Li6B4O9 (P21/c): theory against experiment

Volume: calculated: r2SCAN 9.25 Å³/atom | experiment: 9.33 Å³/atom (293 K, diffraction)